GdAg$_4$Cd$_5$ (space group C2/m) by a learned potential, on a structure that the potential relaxed and DFT didn't => volume after relaxation with a machine-learning interatomic potential instead of DFT 19.78 Å³ per atom, MLIP formation energy (MLIP-relaxed structure, no DFT relaxation) -0.089 eV atom⁻¹, ΔE$_{MLIP}$ vs. competing phases (MLIP-relaxed, not DFT-relaxed) 73 meV atom⁻¹
CsTlCdCl$_4$ (space group P2$_1$/m) by r2SCAN+rVV10 => computed bandgap energy 4.2 eV
MnGaGe (space group P4/nmm) by r²SCAN => average volume per atom 16 Å³ per atom
wurtzite MgSe (space group P6$_3$mc) by HSE06 => computed E$_g$ (direct) 3.64 eV; vs measured: MgSe (zincblende, F-43m): band gap 4.0 eV
CuScWCl$_7$ (space group P-1) by r2SCAN+rVV10 => maximum local magnetic moment 0.99 μ_B, magnetization 0.00 T, E(lowest non-FM order) − E(FM) -85 meV per magnetic atom
Sc2Ti2B5C (space group P-3m1) by r²SCAN => enthalpy of formation -0.9 eV atom⁻¹
La$_2$Co$_5$ (space group R-3m) by r²SCAN => total magnetic moment per atom 0.3 μB/atom
YPtGe3 (space group Cmmm) by r²SCAN => total magnetic moment per atom 0.0 μB/atom
zinc-blende Ge$_{0.5}$Si$_{0.5}$ by DD-RSH-CAM with spin-orbit coupling => computed bandgap difference (lowest direct − fundamental, DD-RSH-CAM) 1.50 eV
KMnCl$_3$ (space group P4/mbm) by r2SCAN+U => average volume per atom 25 Å³ per atom
NaCuSe (space group P4/nmm) by DD-RSH-CAM with spin-orbit coupling => computed bandgap difference (lowest direct − fundamental, DD-RSH-CAM) 0.00 eV
AgUF$_6$ (space group P4$_2$/mcm) by r²SCAN => average volume per atom 15 Å³ per atom
ZnTe by evGW0 => computed bandgap energy 2.5 eV; vs measured: band gap 2.26 eV (cubic, 300 K)
LaNiP (space group P63/mmc) by r²SCAN => ρ 6.61 g/cm³, energy relative to competing phases -56 meV atom⁻¹, cohesive energy 5.27 eV atom⁻¹, total density of states (TDOS) at E$_F$ 0.37 per eV per atom
Cs$_2$TlInTe$_4$ (space group I-42m) by HSE06 => computed bandgap energy 1.3 eV
KCu2ZnH5 (space group I4/mcm) by r²SCAN => total magnetic moment per atom 0.0 μB/atom
CaHBO3 (space group P21) by r2SCAN+rVV10 => K$_0$ 76 GPa
Cs$_2$GeI$_2$Br$_4$ (space group I4/mmm) by r²SCAN => average volume per atom 38 Å³ per atom
CsMnCl$_4$ (space group R-3) by r2SCAN+U => maximum local magnetic moment 3.77 μ_B, magnetization 0.26 T
NaVBr$_3$ (space group Cmcm) by r2SCAN+rVV10 => average volume per atom 28 Å³ per atom
LaEuON (space group P4/mmm) by r²SCAN => maximum local magnetic moment 6.60 μ_B, magnetization 1.16 T, Fermi-level spin polarization magnitude 82 %, E(lowest non-FM order) − E(FM) 6 meV per magnetic atom
Heusler Fe2TiSn (space group Fm-3m), no spin by r²SCAN => average volume per atom 13 Å³ per atom; vs measured: Fe2TiSn (Fm-3m): volume 14.01 Å³/atom (diffraction)
CuAuSn (space group I4/mmm) by r²SCAN => total magnetic moment per atom 0.0 μB/atom
Mn$_2$FeZn (space group Cmmm) by r²SCAN => ρ 7.10 g/cm³, cohesive energy 3.12 eV atom⁻¹, total density of states (TDOS) at E$_F$ 0.44 per eV per atom
HgFeF$_3$ (space group C2/m) by r2SCAN+U => total magnetic moment per atom 0.0 μB/atom
Hf2AsI2 (space group R-3m) by PBE => ρ 7.44 g/cm³, energy relative to competing phases 73 meV atom⁻¹, cohesive energy 4.51 eV atom⁻¹, total density of states (TDOS) at E$_F$ 0.27 per eV per atom
Cs$_2$MgI$_4$ (space group I4/mmm) by r2SCAN+rVV10 => enthalpy of formation -1.5 eV atom⁻¹
Zr$_2$Ni$_2$H (space group Pm) by r²SCAN => computed bandgap energy 0.0 eV
RbLaO$_2$ (space group R-3m) by the RPA on the volume (on PBEsol's orbitals) => RPA equilibrium volume 19.66 Å³ per atom; vs measured: volume 19.82 Å³/atom (diffraction)
Cs$_3$AsCl$_6$ (space group R-3c) by r²SCAN => ρ 2.99 g/cm³, energy relative to competing phases 25 meV atom⁻¹, cohesive energy 2.99 eV atom⁻¹
VS$_4$ (space group C2/c) by r2SCAN+rVV10 => enthalpy of formation -0.6 eV atom⁻¹
Mn$_6$FeAlSi$_2$ (space group I4/m), transition: Curie by r2SCAN disordered spins => MFA Curie temperature from disordered spin configurations 1203 K